DFT results

When zinc-blende CoSe is calculated with r2SCAN+rVV10, the maximum on-site magnetic moment is 2.21 μ_B, the volume magnetization μ$_{0M}$ is 0.00 T and the lowest energy among non-FM spin configurations, referenced to FM is -204.5 meV per magnetic atom.

We ran r2SCAN+rVV10 on Ta$_2$FeTe$_6$ [C2/m, no. 12] and found that its maximum on-site magnetic moment is 2.74 μ_B, its volume magnetization μ$_{0M}$ is 0.00 T, its Fermi-level spin polarization magnitude is 0.00 % and its lowest energy among non-FM spin configurations, referenced to FM is -9.6 meV per magnetic atom.

When Cu2Co3O5 [C2/m] is calculated with r2SCAN+U, the maximum on-site magnetic moment is 2.57 μ_B, the volume magnetization μ$_{0M}$ is 0.00 T and the lowest energy among non-FM spin configurations, referenced to FM is -82 meV per magnetic atom.

We ran r2SCAN+U on MnCsO$_2$ [I4$_1$/amd, no. 141] and found that its maximum on-site magnetic moment is 3.35 μ_B, its volume magnetization μ$_{0M}$ is 0.58 T, its Fermi-level spin polarization magnitude is 100 % and its lowest energy among non-FM spin configurations, referenced to FM is 110 meV per magnetic atom.

We ran r2SCAN+U on LiCrBO$_4$H [Cc, no. 9] and found that its maximum on-site magnetic moment is 2.43 μ_B, its volume magnetization μ$_{0M}$ is 0.00 T and its lowest energy among non-FM spin configurations, referenced to FM is -20 meV per magnetic atom.

We ran r2SCAN+rVV10 on VNiTeS$_3$ [P3, no. 143] (remark: the magnetic order is undecided) and found that its maximum on-site magnetic moment is 1.08 μ_B, its volume magnetization μ$_{0M}$ is 0.12 T, its Fermi-level spin polarization magnitude is 61 % and its lowest energy among non-FM spin configurations, referenced to FM is 0.0 meV per magnetic atom.

When SnCuV$_2$ [P-1, no. 2] is calculated with r²SCAN, the maximum on-site magnetic moment is 1.87 μ_B, the volume magnetization μ$_{0M}$ is 0.00 T and the Fermi-level spin polarization magnitude is 0.00 %.

We ran r²SCAN on Ga$_5$Fe$_3$O$_{12}$ [P-6m2, no. 187] and found that its maximum on-site magnetic moment is 3.53 μ_B, its volume magnetization μ$_{0M}$ is 0.00 T and its lowest energy among non-FM spin configurations, referenced to FM is -413 meV per magnetic atom.

We ran r2SCAN+rVV10 on CrPdSe$_3$ [P2/m, no. 10] and found that its maximum on-site magnetic moment is 2.97 μ_B, its volume magnetization μ$_{0M}$ is 0.34 T, its Fermi-level spin polarization magnitude is 71 % and its lowest energy among non-FM spin configurations, referenced to FM is 5 meV per magnetic atom.

We ran r2SCAN+U on GaIn$_3$Fe$_3$MnO$_{12}$ [Cmcm, no. 63] and found that its maximum on-site magnetic moment is 4.06 μ_B, its volume magnetization μ$_{0M}$ is 0.00 T and its lowest energy among non-FM spin configurations, referenced to FM is -119 meV per magnetic atom.

We ran r²SCAN on Mn3Ni14Be8Si3 [P4/mmm] (remark: the magnetic order is undecided) and found that its maximum on-site magnetic moment is 3.51 μ_B, its volume magnetization μ$_{0M}$ is 0.63 T, its Fermi-level spin polarization magnitude is 11 % and its lowest energy among non-FM spin configurations, referenced to FM is 0.0 meV per magnetic atom.

We ran r2SCAN+rVV10 on K5Ti6Te12 [Pm] (remark: the magnetic order is undecided) and found that its maximum on-site magnetic moment is 0.84 μ_B, its volume magnetization μ$_{0M}$ is 0.08 T, its Fermi-level spin polarization magnitude is 100 % and its lowest energy among non-FM spin configurations, referenced to FM is 0.0 meV per magnetic atom.

We ran r²SCAN on SmMn₂Ge₂ [P2₁/m] (remark: 4f moments left out) and found that its maximum on-site magnetic moment is 3.88 μ_B, its volume magnetization μ$_{0M}$ is 0.00 T, its Fermi-level spin polarization magnitude is 0.00 % and its lowest energy among non-FM spin configurations, referenced to FM is -104.6 meV per magnetic atom. When SmMn2Ge2 (ThCr2Si2-type body-centred tetragonal, I4/mmm) is measured, the saturation moment per atom is 0.82 μB (single crystal, SQUID magnetometry).

When SrInRuO5 [P21/c] is calculated with r²SCAN, the maximum on-site magnetic moment is 1.40 μ_B, the volume magnetization μ$_{0M}$ is 0.00 T and the lowest energy among non-FM spin configurations, referenced to FM is -102 meV per magnetic atom.

When Fe17Ti7O32 [P1] is calculated with r2SCAN+U, the maximum on-site magnetic moment is 3.92 μ_B, the volume magnetization μ$_{0M}$ is 1.13 T and the lowest energy among non-FM spin configurations, referenced to FM is -30 meV per magnetic atom.

When Sn$_3$Co$_8$Ti$_9$C$_6$ [P4/mmm, no. 123] is calculated with r²SCAN (remark: the magnetic order is undecided), the maximum on-site magnetic moment is 1.27 μ_B, the volume magnetization μ$_{0M}$ is 0.00 T, the Fermi-level spin polarization magnitude is 0.00 % and the lowest energy among non-FM spin configurations, referenced to FM is -21 meV per magnetic atom.